Simulation summary

With r²SCAN, we obtain for FeAs2 (Pnnm) (+3% uniaxial strain along [100]) a volume of 15.2 Å³/atom. In experiments on unstrained FeAs2 (Pnnm), the volume is 15.23 Å³/atom (diffraction).